Simulation summary

crystal & space group & case & functional & calculated band gap [eV] & measured \\
\hline
Br4 Ti2 Zn1 & C2/m & lattice parameters set to Ti$_{2}$HgBr$_{4}$ values & HSE06 & 0.57 & - \\
ilmenite-type CaSnO$_{3}$ & - & ε$_{biax}$ = -4.5% in the (0001) plane & PBEsol+D3 & 3.58 & unstrained CaSnO3 (R-3): band gap 4.4 eV (powder, optical absorption) \\
Cu2 Ge1 S4 Zn1 & Ama2 & ε$_{biax}$ = -1% in the (001) plane & HSE06 & 1.69 & unstrained Cu2 Ge1 S4 Zn1 (orthorhombic, Pmn21): band gap 2.0 eV \\
Cu2 Ge1 Hg1 Te4 & Aem2 & - & HSE06 & 0.00 & - \\
C$_{8}$H$_{6}$Cl$_{4}$ & P$\bar{1}$ & lattice parameters set to C$_{8}$H$_{6}$Br$_{4}$ values & PBE0 & 5.17 & - \\
Hg5 Se3 Te3 Zn1 & P3m1 & - & PBE0 & 0.45 & - \\
C1 Ge4 Si4 Sn1 & Cm & - & vdW-DF3-opt1 & 0.00 & - \\
Au1 Pb1 Zr1 & Pnma & lattice parameters set to ZrAuSn values & r²SCAN & 0.00 & - \\
Br6 N1 O2 P1 & C2/m & - & mBEEF & 0.41 & - \\
As2 Cs1 Cu4 Rb1 & Pmm2 & - & HSE06 & 0.00 & - \\
N2 W1 Zn1 & P6$_{3}$mc & at p = 10 GPa & LAK & 0.18 & - \\
K1 O2 Pr1 & R$\bar{3}$m & - & r²SCAN & 0.00 & - \\
Al1 Nb1 O6 Sr2 & C2/m & lattice parameters set to Sr$_{2}$TiNbO$_{6}$ values & HSE06 & 4.46 & - \\
Au2SnSb & P4/mmm & +0.8% uniaxial strain along [110] & HSE06 & 0.00 & - \\
Gd2 Mn2 O7 & C2/m & uniaxial strain ε = -3.6% along [100] & HSE06 & 0.00 & - \\
CdHg3MgSe5 & Imm2 & at 4.5 GPa & HSE06 & 0.95 & - \\
Pt1 S8 Ti1 Zr2 & P2/m & uniaxial strain ε = +1.2% along [010] & HSE06+D3 & 1.30 & - \\
Co2Ag3Al3 & P4/mmm & at 2.5 GPa & HSE06 & 0.00 & - \\
Al3 Ga1 In1 Sb5 & R3m & ε$_{biax}$ = -3% in the (0001) plane & HSE06 & 1.05 & - \\
Ba2In3GaO8 & P3 & - & HISS & 3.93 & - \\
C2 Hf1 N2 Ti3 & R$\bar{3}$m & - & OFR2 & 0.00 & - \\
NiCu6Ge & P-6m2 & - & PBEsol & 0.00 & - \\
As3 Br2 Na1 O4 & Amm2 & lattice parameters set to NaSb$_{3}$O$_{4}$Br$_{2}$ values & DD-RSH-CAM+SOC & 1.87 & - \\
Co1 Ni2 Pt3 Si3 & Imm2 & uniaxial strain ε = +0.5% along [001] & HSE06 & 0.00 & - \\